CsKH6SnO6 (R3)
functional: DFT (LDA)
remark: doubtful: it includes the strain energy of another functional's geometry
ΔH_mix relative to K2H6SnO6 (R-3) and Cs2H6SnO6 (R-3): 11.96 meV atom⁻¹

PbZnTe2 (P6_3mc), free-standing 2D crystal, 3 layers
functional: DFT (LDA)
remark: doubtful
electron affinity χ: 4.31 eV

PdPtTe2 (P2_1/m)
functional: DFT-PBEsol
remark: doubtful
ΔHf: -0.32 eV/atom

HfGeO4 (Cmmm)
functional: MACE-MPA-0 (machine-learned potential)
average volume per atom: 11.2 Å³/atom
measured: HfGeO4 (I41/a): volume 10.34 Å³/atom (diffraction)